| formula | symmetry | case | lab value | theory | remark | result |
|---|---|---|---|---|---|---|
| tetragonal Cd5OS4 | I-4m2 | - | - | r2SCAN meta-GGA | - | magnetic moment 0.00 Bohr magnetons per atom |
| cubic Ca3ZnC | Pm-3m | (211) facet | - | r2SCAN meta-GGA | perhaps lowered by a distortion | surface energy σ 0.52 J/m^2 |
| orthorhombic TlIn2F7 | Imm2 | - | - | r2SCAN+rVV10 | - | magnetic moment 0.00 Bohr magnetons per atom |
| γ-copper divanadate | - | - | volume = 12.24 Å³/atom (diffraction) | r2SCAN+U+rVV10 | - | cell volume per atom 12.7 Å³/atom |
| Mn10Si9BN20 | I-4 | - | - | r2SCAN meta-GGA | - | maximum on-site magnetic moment 3.73 μ_B; volume magnetization μ_0M 0.00 T; absolute DOS spin polarization at E_F 3 %; energy change from FM to the most stable non-FM ordering -349 meV per magnetic atom |
| orthorhombic Fe2CoSn | Cmcm | (110) facet | - | r2SCAN meta-GGA | - | surface energy σ 1.09 J/m^2 |
| β-diantimony trioxide | - | - | formation enthalpy = -708.6 kJ/mol (valentinite, 298.15 K) | r2SCANh | - | formation energy per atom -1.39 eV per atom |
| hexagonal Zr2GaN | P6_3/mmc | (20-21) facet | - | r2SCAN meta-GGA | - | surface energy σ 1.71 J/m^2 |
| GdAg24AlRh6F48 | P-1 | - | - | r2SCAN meta-GGA | - | formation energy per atom -1.68 eV per atom |
| ErRh4B4 | Ccce | - | - | r2SCAN meta-GGA | - | formation energy per atom -0.65 eV per atom |
| trigonal La6Rh5 | P-31m | (11-21) facet | - | DFT-LDA | - | work function Φ 3.14 eV |
| Sr6Ge2OS | P21/c | (012) surface | - | r2SCAN meta-GGA | may be polar | surface energy σ 0.72 J/m^2 |
| tetragonal Hf4TaN4H | I4/m | (001) facet | - | r2SCAN meta-GGA | on (001), next to Hf | E_a(NH3* dissociation, r2SCAN) 1.01 eV; E_TS for NH3 dissociation in r2SCAN -0.04 eV; r²SCAN co-adsorption energy of adjacent NH3 fragments -2.30 eV |
| Hg8Cd7PdO16 | P-1 | - | - | HSE06 hybrid DFT | - | formation energy per atom -0.63 eV per atom |
| triclinic HoMo15C8 | P1 | - | - | r2SCAN meta-GGA | - | bulk modulus K 283 GPa |
| triclinic Ca13Pb2Ti15Tc2O48 | P1 | - | - | HSE06 hybrid DFT | - | calculated band gap 2.03 eV |
| Tl2ThBr6 | C2/c | - | - | HSEsol | - | calculated smallest direct gap 4.02 eV; calculated band gap in the presence of spin-orbit coupling 3.82 eV; density 6.54 g/cc; decomposition energy ΔE_d (compound minus competing phases) -24 meV per atom |
| orthorhombic Ti12Al7Si17 | Amm2 | - | - | DFT (PBEsol) | - | rigidity modulus 105 GPa; E 249 GPa |
| OsGa2 | Fddd | - | - | r2SCAN+rVV10 | - | bulk modulus K 208 GPa |
| cubic Mg4Zn2Ni3O9 | Fm-3m | - | - | HSE06 hybrid DFT | - | cell volume per atom 9.3 Å³/atom |
| triclinic Cd3Zn7Al4Se15 | P1 | V(Cd)[0], Cd-rich | - | r2SCAN meta-GGA | - | defect formation enthalpy ΔH_f 0.63 eV |
| rhombohedral K2Ba5Mg3H18 | R-3m | - | - | r2SCAN meta-GGA | - | calculated smallest direct gap 2.04 eV |
| cubic NaBa12Ag6 | Im-3 | (321) facet | - | r2SCAN meta-GGA | - | work function Φ 2.40 eV |
| trigonal Ti13Se8S18 | P-3m1 | - | - | r2SCAN+rVV10 | - | cell volume per atom 20.1 Å³/atom |